DFT results

When V$_4$W$_3$Ir$_5$ in #123 is calculated with DFT (r2SCAN), the ρ$_{calc}$ is 16.57 g/cm^3, the decomposition energy (negative if stable) is 140 meV/atom, the cohesive energy is 6.83 eV/atom and the DOS(E$_F$) is 0.79 per eV per atom.
We ran hybrid DFT (HSE06) on LiSrSb in #62 and found that its theoretical minimum direct band gap is 1.17 eV.
When TiSiSe3 in P-1 is calculated with r2SCAN+rVV10, the maximum local magnetic moment is 0.73 Bohr magnetons, the net magnetization is 0.00 T and the FM stabilisation energy against the most favourable competing order is -30 meV per magnetic atom.
When PrIrAl$_4$Si$_2$ in #123 is calculated with DFT (PBE), the ρ$_{calc}$ is 5.62 g/cm^3, the decomposition energy (negative if stable) is -24 meV/atom and the DOS(E$_F$) is 0.26 per eV per atom.
As measured, TiO2 (anatase, I41/amd) has a smallest direct gap of 3.98 eV (experiment quoted from earlier work). When cotunnite TiO$_2$ is calculated with hybrid DFT (HSE06), the theoretical minimum direct band gap is 3.41 eV.
When LaInGa in #194 is calculated with DFT (r2SCAN), the volume per atom is 26.8 A^3/atom.
We ran r2SCAN+U on MgFeF$_6$ in #14 and found that its relative volume change on filling with lithium is 1.3 %, its average Li insertion potential vs. Li metal is 6.32 V, its avg. E$_{bind}$ of interstitial Li is 6.32 eV/atom, its number of Li atoms inserted per formula unit is 1 and its energy above competing phases after full Li insertion is 40 meV/atom.
When LiLu3O5 in P-3 is calculated with hybrid DFT (HSE06), the net magnetization is 0.00 μB per atom.
Experiment gives SrNb2O6 (P21/c) a band gap of 4.18 eV (powder, UV-vis diffuse reflectance absorption edge). We ran hybrid DFT (HSE06) on SrNb$_2$O$_6$ in #193 and found that its theoretical minimum direct band gap is 5.26 eV.
We ran r2SCAN+rVV10 on KAuTl$_4$Se$_2$ in #140 and found that its volume per atom is 28.3 A^3/atom.
We ran DFT (r2SCAN) on Ag$_2$CdGeS$_4$ in #31 and found that its volume per atom is 23.0 A^3/atom.
When Mn$_3$GaAs in #129 is calculated with DFT (PBE), the volume per atom is 13.8 A^3/atom.
When Bi$_2$HgF$_8$ in #166 is calculated with hybrid DFT (HSE06), the theoretical energy band gap is 4.89 eV.
When Ti$_2$CuAlB$_5$ in #63 is calculated with DFT (r2SCAN), the shear modulus G is 192 GPa and the modulus of elasticity in tension is 447 GPa.
We ran DFT (r2SCAN) on Ba3Al4O9 in C2 and found that its volume per atom is 16.4 A^3/atom.
We ran r2SCAN+rVV10 on NH$_4$CoCl$_3$ in #173 and found that its ρ$_{calc}$ is 2.50 g/cm^3 and its cohesive energy is 3.38 eV/atom.
When Rb$_2$PtSe$_2$ in #71 is calculated with vdW-DF-cx, the theoretical energy band gap is 0.94 eV.
We ran DFT (r2SCAN) on Lu$_4$Hf$_4$Ni$_2$Al$_9$ in #187 and found that its theoretical energy band gap is 0.00 eV.
As measured, LiBO2 (P21/c) has an optical gap of 7.56 eV (vacuum-UV transmission cutoff) and a density of 2.223 g/cm³ (298 K). We ran hybrid DFT (HSE06) on tetragonal LiBO$_2$ and found that its theoretical minimum direct band gap is 9.30 eV and its ρ$_{calc}$ is 2.91 g/cm^3.
When YCuS2 (Pnma) is measured, the volume is 21.06 Å³/atom (diffraction). When YCuS$_2$ in #14 is calculated with r2SCAN+D4, the volume per atom is 18.4 A^3/atom.
When MnFeO$_4$ in #63 is calculated with r2SCAN+U, the ρ$_{calc}$ is 4.16 g/cm^3 and the decomposition energy (negative if stable) is 230 meV/atom.
We ran DFT (r2SCAN) on Li$_2$MgTiO$_4$ in #33 and found that its theoretical minimum direct band gap is 5.56 eV.
We ran r2SCAN+rVV10 on AcZnGe in P-6m2 and found that its volume per atom is 24.9 A^3/atom.
We ran DFT (PBE) on Fe4Co3Ga in R-3m and found that its enthalpy of formation is -0.10 eV/atom.
When K$_2$LiScBr$_6$ in #225 is calculated with r2SCAN+rVV10, the shear modulus G is 13 GPa and the modulus of elasticity in tension is 34 GPa.
We ran DFT (r2SCAN) on LuMnGa in #189 and found that its maximum local magnetic moment is 3.90 Bohr magnetons, its net magnetization is 0.00 T, its absolute value of the spin polarization at E$_F$ is 0.0 % and its FM stabilisation energy against the most favourable competing order is -163 meV per magnetic atom.
When Rb$_2$TiTeSe$_2$ in #63 is calculated with HSEsol, the enthalpy of formation is -1.30 eV/atom.
We ran DFT (r2SCAN) on double perovskite LiPr$_2$OsO$_6$ (remark: 4f levels left out) and found that its theoretical minimum direct band gap is 1.21 eV.
When Cs2CuTaS4 in C2 is calculated with hybrid DFT (HSE06), the theoretical minimum direct band gap is 3.43 eV.
We ran r2SCAN+U on Na$_3$Mn$_2$Sb$_3$O$_{12}$ in #146 (remark: the magnetic order is undecided) and found that its net magnetization is 0.10 μB per atom.
When Ni$_6$BeSi$_2$ in #189 is calculated with DFT (PBE), the net magnetization is 0.00 μB per atom.
When La$_2$MnO$_2$Cl$_4$ in #115 is calculated with r2SCAN+rVV10, the bulk modulus B is 46 GPa.